First-principles data

r2SCAN+D4 predicts that Ba3MgTa2O9 (space group P-3m1) has an enthalpy of formation of -3.4 eV atom⁻¹.

HSE06 predicts that Magnéli phase V5O9 (space group P-1) has an enthalpy of formation of -2.7 eV atom⁻¹. Experiment gives V5O9 (P-1) a formation enthalpy of -3393 kJ/mol, or -2.512 eV/atom (powder, 298.15 K, combustion calorimetry).

LDA gives barium copper sulfide fluoride (BaCuSF) (space group #129) an enthalpy of formation of -2.2 eV atom⁻¹.

r2SCANh gives BaY2ZnO5 (space group Pnma) an enthalpy of formation of -3.2 eV atom⁻¹.

BEEF-vdW predicts that AlB2-type yttrium diboride has an enthalpy of formation of -0.6 eV atom⁻¹.

AM05 predicts that C15 NbCo2 (space group #227) has an enthalpy of formation of -0.2 eV atom⁻¹. Measurements on NbCo2 (Fd-3m) find a formation enthalpy of -13.7 kcal/mol (298 K).

HSE06 gives phenakite (beryllium orthosilicate) an enthalpy of formation of -2.9 eV atom⁻¹. In the lab, Be2SiO4 (R-3) shows a formation enthalpy of -2149.3 kJ/mol (phenacite, 298 K).

LDA gives ZrAu2 (space group #139) an enthalpy of formation of -0.7 eV atom⁻¹.